First-principles data

Compound & Space group & Theory & Result & experiment \\
\hline
Sn$_2$I$_3$Br & R$\bar{3}$m & HSE06 & theoretical least direct gap 2.24 eV & - \\
K$_2$Li$_3$InO$_4$ & P$\bar{1}$ & HSE06 & theoretical least direct gap 4.17 eV & - \\
KNbN2 & R-3m & r2SCAN+rVV10 & theoretical least direct gap 1.58 eV & - \\
orthorhombic Rb₂AgNbSe₄ & Fddd & HSE06 & theoretical least direct gap 2.65 eV & - \\
SrS$_4$O$_{13}$ & C2/c & HSE06 & theoretical least direct gap 6.81 eV & - \\
Mg2OF2 & P-3m1 & HSE06 & theoretical least direct gap 7.00 eV & - \\
Cs3NaGe4 & Cmcm & HSE06 & theoretical least direct gap 1.60 eV & - \\
barium carbonate & R3m & HSE06 & theoretical least direct gap 6.60 eV & - \\
ZnHfF$_6$ & P312 & HSE06 & theoretical least direct gap 8.98 eV & - \\
sodium lanthanum oxide & P4/nmm & r2SCAN & theoretical least direct gap 2.98 eV & - \\
MgBr$_2$O$_4$ & P2$_1$/c & HSE06 & theoretical least direct gap 3.49 eV & - \\
cubic sodium tetraselenophosphate & - & HSE06 & theoretical least direct gap 2.09 eV & - \\
Ba$_3$SbF$_4$ & Pbam & r2SCAN+rVV10 & theoretical least direct gap 1.19 eV & - \\
Na$_3$LuTiO$_5$ & C2/m & HSE06 & theoretical least direct gap 4.64 eV; density 5.20 g/cm³; energy above competing phases 44 meV/atom & - \\
HgZnGeSe$_4$ & I$\bar{4}$ & HSE06 & theoretical least direct gap 1.59 eV & - \\
Cs4Cu2PdS6 & C2/m & r2SCANh & theoretical least direct gap 1.50 eV; density 3.81 g/cm³ & - \\
mercuric iodate & P2$_1$/c & HSE06 & theoretical least direct gap 3.22 eV; theoretical band gap with spin-orbit coupling 3.03 eV & - \\
tetragonal Li₂HgSnTe₄ & I4̄ & HSE06 & theoretical least direct gap 1.78 eV & - \\
Be2BrF3 & P21 & HSE06 & theoretical least direct gap 6.77 eV & - \\
Ag$_3$TaTe$_4$ & P$\bar{4}$3m & HSE06 & theoretical least direct gap 2.35 eV; density 6.10 g/cm³; energy above competing phases -67 meV/atom & - \\
CsKTeS$_2$ & Cmc2$_1$ & r2SCAN+rVV10 & theoretical least direct gap 1.60 eV & - \\
CaCd(SeCN)4 & I-4 & HSE06 & theoretical least direct gap 3.93 eV & - \\
NaHCl2 & Pnnm & r2SCAN & theoretical least direct gap 6.41 eV & - \\
cesium oxide & R$\bar{3}$m & HSE06 & theoretical least direct gap 2.19 eV; density 4.19 g/cm³; energy above competing phases -92 meV/atom & smallest direct gap 2.2 eV (powder, 4.2 K, optical absorption), density 4.65 g/cm³ (hexagonal, 298 K) \\
Na$_4$CuAgSb$_2$ & Amm2 & HSE06 & theoretical least direct gap 1.21 eV & - \\
PbGeS$_2$ & R$\bar{3}$m & HSE06 & theoretical least direct gap 0.48 eV & - \\
Sb$_2$As$_2$Se$_5$I$_2$ & C2 & HSE06 & theoretical least direct gap 1.48 eV & - \\
Ag2PtBr6 & P-3 & r2SCAN+rVV10 & theoretical least direct gap 1.03 eV & - \\
CsCdAuSe$_2$ & Cmme & HSE06 & theoretical least direct gap 3.08 eV & - \\
YSF & P63/mmc & HSE06 & theoretical least direct gap 4.37 eV & - \\
Ac(CN$_2$)Cl & P2$_1$/m & HSE06 & theoretical least direct gap 5.41 eV & - \\
Ca$_5$Sn$_2$As$_6$ & Pbam & HSE06 & theoretical least direct gap 0.60 eV; theoretical band gap with spin-orbit coupling 0.52 eV & - \\